DFT results

Task: estimate the AM05 result for BaZrO3 (space group I4/mcm, no. 140).
Answer: computed energy band gap 3.16 eV
As measured, BaZrO3 (Pm-3m) has a band gap of 4.97 eV (powder, 295 K, diffuse reflectance).

Task: estimate the LDA result for IrCuAl (space group Imma, no. 74).
Answer: average DOS within approximately ±0.2 eV of the Fermi level 0.424 states/eV per atom

Task: estimate the PBEsol result for K2AlGaSe4 (space group C2) (C2 order with 100% unlike pairs).
Answer: cell volume per atom 29.3 A^3/atom

Q: What does MACE-MPA-0 (machine-learned potential) give for CuGa2Te4 (space group Aem2)?
A: The cell volume per atom is 30.4 A^3/atom.

Q: What does rVV10 give for Pb2Se3 (space group R-3m, no. 166) (keeping the Sn2Se3 lattice)?
A: The average DOS within approximately ±0.2 eV of the Fermi level is 0.563 states/eV per atom.

Task: estimate the r²SCAN result for UAs (space group Pm-3m, no. 221).
Answer: enthalpy of formation -0.96 eV per atom
As measured, UAs (Fm-3m) has a formation enthalpy of -234.3 kJ/mol (298.15 K, National Bureau of Standards selected thermochemical value).

Q: What does PBEsol give for MnPd2Co (space group I4/mmm, no. 139)?
A: The lowest optical-branch frequency at the BZ center (negative for an imaginary mode) is 133.1 cm^-1.

Q: What does PBEsol give for Fe2NiSn (space group P4/mmm, no. 123)?
A: The bulk modulus K is 168 GPa.

Task: estimate the PET-OMAD-S (machine-learned potential) result for Sc4InSnC2 (space group P-6m2, no. 187) (keeping the Ti4InSnC2 lattice).
Answer: bulk modulus K 188 GPa

Q: What does LDA give for Pt4CoAl5 (space group P4/mmm, no. 123) (+3% [001]/[100] shear strain) (remark: doubtful: the run may have ended in a false, metastable or unconverged electronic or spin state)?
A: The total magnetic moment per atom is 0.04 μB per atom.

Task: estimate the r²SCAN result for ordered In0.4Al0.6As0.2Sb0.8 (space group R3m, no. 160) (remark: doubtful: the gap is so narrow that the bands may be inverted).
Answer: hole effective mass (harmonic mean over directions) 0.147 m_0

Task: estimate the PET-OMat-S (machine-learned potential) result for Ga2ZnN (space group Cmcm, no. 63) (remark: without LO-TO splitting).
Answer: maximum zone-center phonon frequency (no LO-TO splitting) 402 cm^-1